Simulation summary

At the PBEsol level, Zn₂PdMg₅ in Fmmm shows a lattice constant a of 9.798 Å, a lattice constant b of 9.890 Å and a lattice constant c of 12.18 Å. At the r²SCAN level, AuLa₄Br₅ in C2/m shows a density of states within about 0.4 eV of the Fermi level of 0.595 states/eV per atom. When Co2LaSi2 (I4/mmm) is measured, a = 4.018, c = 10.08 Å (diffraction). At the r²SCAN level, ThCr2Si2-type Co₂LaSi₂ shows a lattice constant a of 3.942 Å and a lattice constant c of 10.29 Å. At the r²SCAN level, Au2InSn in Pmmn shows a lattice constant a of 4.296 Å, a lattice constant b of 5.646 Å, a lattice constant c of 7.416 Å, a density of 11.59 g/cm³, a mean distance to the nearest neighbour of 2.823 Å and a shortest distance between two atoms of 2.803 Å. At the PBEsol level, the (101̄1) surface plane of CoIr in R3̄m (4.5 Å thick) shows a mean distance to the nearest neighbour of 2.441 Å, a distance between the film's outermost nuclei of 3.658 Å and a shortest distance between two atoms of 2.379 Å. According to PBEsol, the (100) surface plane of SnCuPd₄ in C2/m (9.0 Å thick) has a work function of 4.94 eV. According to HSE03, a Ca atom occupying a Ba lattice site (4-fold site) in Mg₄SrBa₅ in P4/mmm (1 out of 20) has a density of states within about 0.4 eV of the Fermi level of 0.930 states/eV per atom. At the TM level, AlNb₂C MAX phase shows a density of states within about 0.4 eV of the Fermi level of 0.358 states/eV per atom.